DFT results

BNH2 [Cmc2_1, no. 36] / HSE06 / calculated minimum direct band gap: 6.81 eV
TlInSn2S4 (thallium indium tin sulfide) [C2/m, no. 12] / HSE06 / calculated minimum direct band gap: 1.56 eV
BaCdSbH [P3m1] / HSE06 / calculated minimum direct band gap: 1.73 eV
beta-tellurium(I) iodide / HSE06 / calculated minimum direct band gap: 1.49 eV [experimental value: TeI (α, P-1): optical gap 1.32 eV (single crystal, 300 K, allowed transition, optical absorption)]
ordered Mg0.5Zn0.5Te [F-43m, no. 216] / HSE06 / calculated minimum direct band gap: 2.28 eV
KBeB3C2 [P212121] / HSE06 / calculated minimum direct band gap: 1.62 eV
Be2BrF3 [C2, no. 5] / HSE06 / calculated minimum direct band gap: 7.07 eV
Na2Tl2SiSe4 [P2_12_12, no. 18] / r2SCAN+rVV10 / calculated minimum direct band gap: 1.73 eV
Na2Si3O7 [Cmc21] / HSE06 / calculated minimum direct band gap: 6.71 eV
potassium tetrathioantimonate (K3SbS4) [I-43m, no. 217] / r²SCAN / calculated minimum direct band gap: 2.73 eV
forsterite (dimagnesium silicate) / r²SCAN / calculated minimum direct band gap: 5.65 eV [experimental value: band gap 7.8 eV (forsterite)]
copper(I) orthovanadate (Cu3VO4) [Cm, no. 8] / HSE06 / calculated minimum direct band gap: 2.15 eV [experimental value: Cu3VO4 (I-42m): optical gap 1.17 eV (roughly, at an unstated temperature, by diffuse reflectance, on a powder)]